Computed values

PBEsol+D3 run on NaBGeO₄ (I4̄, No. 82) finished: theoretical largest energy gap near the Fermi level = 4.627 eV, theoretical HOMO-LUMO energy gap ΔE_HL = 4.627 eV
r2SCAN run on Sr₆GeO₈ (Fm3̄m, No. 225), In atom occupying a Sr lattice site (In_Sr), x_In = 16.7% finished: theoretical largest energy gap near the Fermi level = 1.412 eV, theoretical HOMO-LUMO energy gap ΔE_HL = 0.000 eV
PBEsol run on CdAl₂S₃Se (P1, No. 1), neutral antisite Cd on the Al sublattice (Cd_Al) (site 1 of 2), 35 atoms per supercell finished: theoretical largest energy gap near the Fermi level = 2.304 eV, theoretical HOMO-LUMO energy gap ΔE_HL = 0.000 eV
LDA run on rhombohedral Al4C3 (R-3m), Re substituting for Al (4-fold site), 1 in 28 finished: theoretical largest energy gap near the Fermi level = 0.864 eV, theoretical HOMO-LUMO energy gap ΔE_HL = 0.510 eV [measured: undoped Al4C3 (R-3m): band gap = 2.0 eV (approximate value)]
RS-DDH run on MgCd₅S₆ (R3, No. 146), neutral Cd self-interstitial (Cdᵢ), 24 atoms per supercell finished: theoretical largest energy gap near the Fermi level = 1.998 eV, theoretical HOMO-LUMO energy gap ΔE_HL = 1.998 eV
r2SCAN run on Pb₆SSe₃Te₂ (C2/m, No. 12) finished: theoretical largest energy gap near the Fermi level = 0.757 eV, theoretical HOMO-LUMO energy gap ΔE_HL = 0.757 eV
LDA run on GeSi₁₁ (C222, No. 21), C atom occupying a Ge lattice site (C_Ge), 1-in-4 replacement finished: theoretical largest energy gap near the Fermi level = 0.553 eV, theoretical HOMO-LUMO energy gap ΔE_HL = 0.553 eV
PBEsol run on ordered Mg₀.₅Zn₀.₅S (P4̄m2, No. 115), Cl atom occupying a S lattice site (Cl_S), +1.5% biaxial strain in the (001) plane, 1/16 doping finished: theoretical largest energy gap near the Fermi level = 2.389 eV, theoretical HOMO-LUMO energy gap ΔE_HL = 0.000 eV
CAM-B3LYP run on CaInVF₆ (P312, No. 149), neutral F self-interstitial (Fᵢ), 27 atoms per supercell (remark: doubtful) finished: theoretical largest energy gap near the Fermi level = 3.186 eV
HSE06 run on CsK₂YbP₂O₈ (P3̄m1, No. 164) (remark: 4f levels left out) finished: theoretical largest energy gap near the Fermi level = 6.918 eV, theoretical HOMO-LUMO energy gap ΔE_HL = 6.918 eV
PBEsol run on HP2-SiS₂ (P2₁/c, No. 14), Ge atom occupying a S lattice site (Ge_S) (site 3 of 6), 1-in-24 replacement finished: theoretical largest energy gap near the Fermi level = 1.749 eV, theoretical HOMO-LUMO energy gap ΔE_HL = 1.749 eV
HSE12 run on Hf₃SSe₂Te₃, freestanding sheet finished: theoretical largest energy gap near the Fermi level = 0.346 eV, theoretical HOMO-LUMO energy gap ΔE_HL = 0.346 eV
r²SCANh run on TiCu₃O₄ (P2/m, No. 10) finished: theoretical largest energy gap near the Fermi level = 1.396 eV, theoretical HOMO-LUMO energy gap ΔE_HL = 1.396 eV, largest local spin magnetic moment μ_spin = 0.711 μ_B [measured: TiCu3O4 (phase not stated): optical gap = 2.15 eV ((Ahν)^1/2 plot, UV-Vis DRS Tauc plot)]
GW (G₀W₀@r²SCAN) run on β-MgMoO4 (C2/m) finished: theoretical largest energy gap near the Fermi level = 6.590 eV, theoretical HOMO-LUMO energy gap ΔE_HL = 6.590 eV [measured: band gap = 4.97 eV (single crystal, optical absorption edge)]
HSE03 run on ordered MoS₁.₅Te₀.₅ (P2/m, No. 10), neutral S vacancy (V_S) (site 3 of 3), 24 atoms per supercell finished: theoretical largest energy gap near the Fermi level = 0.221 eV, theoretical HOMO-LUMO energy gap ΔE_HL = 0.221 eV
DD-RSH-CAM run on scheelite-type LuVO₄ (I4₁/a, No. 88) finished: theoretical largest energy gap near the Fermi level = 5.744 eV, theoretical HOMO-LUMO energy gap ΔE_HL = 5.744 eV [measured: LuVO4 (I41/amd): band gap = 3.76 eV (optical absorption)]
PBEsol run on BaSiSe3 (C2/m), As substituting for Se (3-fold site), 16.7% As finished: theoretical largest energy gap near the Fermi level = 1.085 eV, theoretical HOMO-LUMO energy gap ΔE_HL = 0.000 eV
HSE06 run on InAl3P2As2 (P3m1) finished: theoretical largest energy gap near the Fermi level = 2.265 eV, theoretical HOMO-LUMO energy gap ΔE_HL = 2.265 eV
RS-DDH run on RbPO3 (P21/c) finished: theoretical largest energy gap near the Fermi level = 9.432 eV, theoretical HOMO-LUMO energy gap ΔE_HL = 9.432 eV
DD-r²SCANH+SOC run on Ca₂SnS₄ (Ama2, No. 40), neutral antisite Sn on the Ca sublattice (Sn_Ca) (5-fold site), 28 atoms per supercell finished: theoretical largest energy gap near the Fermi level = 3.452 eV, theoretical HOMO-LUMO energy gap ΔE_HL = 3.452 eV [measured: undoped Ca2SnS4 (orthorhombic): band gap = 2.32 eV]
r2SCAN run on andalusite (Al₂SiO₅), Sb atom occupying a Si lattice site (Sb_Si), 1-in-4 replacement finished: theoretical largest energy gap near the Fermi level = 2.631 eV, theoretical HOMO-LUMO energy gap ΔE_HL = 0.838 eV [measured: undoped Al2SiO5 (andalusite, Pnnm): band gap = 9.2 eV (300 K, normal-incidence specular reflectance)]
Hartree-Fock run on CaMoSiO₅ (C2/c, No. 15), Al atom occupying a Si lattice site (Al_Si), 1-in-4 replacement (remark: doubtful) finished: theoretical largest energy gap near the Fermi level = 9.935 eV, theoretical HOMO-LUMO energy gap ΔE_HL = 9.935 eV
r²SCANh run on InAl2As2Sb (I-4m2) finished: theoretical largest energy gap near the Fermi level = 1.610 eV, theoretical HOMO-LUMO energy gap ΔE_HL = 1.610 eV
HSE06 run on RhAsP (P1, No. 1) finished: theoretical largest energy gap near the Fermi level = 0.860 eV, theoretical HOMO-LUMO energy gap ΔE_HL = 0.860 eV
HSE06 run on BaPdTe (P6̄m2, No. 187), neutral Ba vacancy (V_Ba) (site 2 of 2), 36 atoms per supercell finished: theoretical largest energy gap near the Fermi level = 0.552 eV, theoretical HOMO-LUMO energy gap ΔE_HL = 0.000 eV
DD-PBE0 run on CsCaSbCl₆ (P312, No. 149), Pb atom occupying a Sb lattice site (Pb_Sb), x_Pb = 25% finished: theoretical largest energy gap near the Fermi level = 3.707 eV, theoretical HOMO-LUMO energy gap ΔE_HL = 2.281 eV, M_tot per cell = 1 μ_B, largest local spin magnetic moment μ_spin = 0.238 μ_B
r²SCAN+rVV10 run on orthorhombic SrSnO3 (Pnma), Br substituting for O (4-fold site), 1 in 24 finished: theoretical largest energy gap near the Fermi level = 2.163 eV, theoretical HOMO-LUMO energy gap ΔE_HL = 0.000 eV [measured: undoped SrSnO3 (Pnma): band gap = 4.0 eV (approximate value)]
r²SCANh run on Zn₂Si₃O₈ (C2/m, No. 12), Ga atom occupying a Zn lattice site (Ga_Zn), 1-in-6 replacement finished: theoretical largest energy gap near the Fermi level = 3.131 eV, theoretical HOMO-LUMO energy gap ΔE_HL = 1.060 eV, M_tot per cell = 1 μ_B, largest local spin magnetic moment μ_spin = 0.157 μ_B
HSE06 run on Mg₂Zn₄Se₃Te₃ (Cm, No. 8) finished: theoretical largest energy gap near the Fermi level = 2.172 eV, theoretical HOMO-LUMO energy gap ΔE_HL = 2.172 eV
HSEsol run on MgCd2Te3 (P3m1) finished: theoretical largest energy gap near the Fermi level = 1.743 eV, theoretical HOMO-LUMO energy gap ΔE_HL = 1.743 eV
OFR2 run on ordered Cd₀.₅Zn₀.₅S (F4̄3m, No. 216) finished: theoretical largest energy gap near the Fermi level = 1.423 eV, theoretical HOMO-LUMO energy gap ΔE_HL = 1.423 eV
mBEEF run on MgCu2F8 (I422) finished: theoretical largest energy gap near the Fermi level = 1.735 eV, theoretical HOMO-LUMO energy gap ΔE_HL = 1.735 eV